Simulation summary

With WC, we obtain for TiTaC₂ (112̄0) (R3̄m) (7.7 Å thick layer) an E_vac − E_F of 3.79 eV.
Calculations on a neutral N vacancy (site 1 of 2) in TaNbN (P31m) (27-atom cell) with r2SCAN meta-GGA yield a density of states within about 0.4 eV of the Fermi energy of 0.477 states/eV per atom.
With PET-MAD-S 1.6 (machine-learned potential), we obtain for the neutral phosphorus vacancy (VP) (next to 2 P) in ordered CdAs₀.₅P₁.₅ (C2) (relative to the pure elements, supercell of 24 atoms) a formation energy E_f of 1.71 eV.
Calculations on GeAs₃ (Im3̄m) with GGA-PBE (remark: doubtful: the cell and its end members may not have kept one structure) yield a mixing energy relative to Ge and As in the Pm3̄m structure of -42.00 meV/atom.
With GGA-PBE, we obtain for F substituting for O (next to 1 Si and 2 Ti) in TiSiO4 (Cmmm) (25% F) (remark: doubtful) a total spin moment per cell of 0.400 Bohr magnetons and a max. atomic spin moment m_s of 0.279 Bohr magnetons.
With r2SCAN meta-GGA, we obtain for a sheet of NbW2S6 a density of states within about 0.4 eV of the Fermi energy of 0.300 states/eV per atom.
Calculations on the neutral zinc vacancy (VZn) (next to 3 Se and 1 Te) in ordered ZnSe₀.₅Te₀.₅ (P3m1) (relative to the pure elements, supercell of 36 atoms) with MACE-MPA-0 (machine-learned potential) yield a formation energy E_f of 1.91 eV.
With MACE-MPA-0+D3(BJ) (machine-learned potential), we obtain for CdZnSnO4 (Pmc21) (remark: doubtful: it relaxed to a cell whose proportions differ from the given one's by over 8%) a ΔH_f of -1.59 eV/atom.
With PBE+D3(BJ), we obtain for the (110) surface of CuTe (Fm-3m) (9.5 Å film) a density of states within about 0.2 eV of the Fermi energy of 0.480 states/eV per atom.
With PET-OMat-S (machine-learned potential), we obtain for the neutral indium vacancy (VIn) (next to 1 As and 3 P) in In₂AlP₂As (P3m1) (relative to the pure elements, supercell of 24 atoms) a formation energy E_f of 3.56 eV.
With GGA-PBE, we obtain for InCu₃O₂ (P2) a ΔH_f of -0.44 eV/atom.
Calculations on Ag₂CuSn (100) (P2₁/m) (9.8 Å thick layer) with GGA-PBEsol yield an avg. NN distance r_NN of 2.696 Å, a film thickness (nucleus to nucleus) of 7.953 Å and a closest atom–atom distance of 2.628 Å.
When Cd0.25Zn0.75O (alloy, P63mc) is measured, the band gap is 2.46 eV (film, near-band-edge luminescence). With HSEsol, we obtain for ordered Cd₀.₂₅Zn₀.₇₅O (112̄0) (P3m1) (4.9 Å thick layer) a calculated energy band gap of 2.79 eV.
With GGA-PBEsol, we obtain for LaZnPt₄ (Cmmm) (remark: doubtful: the cell and its end members may not have kept one structure) a LaZn₅–LaPt₅ mixing energy (P6/mmm endmembers as reference) of -157.4 meV/atom.
With PET-OMAD-S (machine-learned potential), we obtain for neutral antisite tellurium on the platinum sublattice (TePt) in PtTe (R3̄m) (biaxially strained by +1% in the (0001) plane, supercell of 28 atoms, tellurium-rich) a formation energy E_f of -0.18 eV.
Calculations on HfTaNbC₃ (I4mm) with PET-OMat-S (machine-learned potential) (remark: without LO-TO splitting) yield a maximum zone-center phonon frequency (no LO-TO splitting) of 624 1/cm.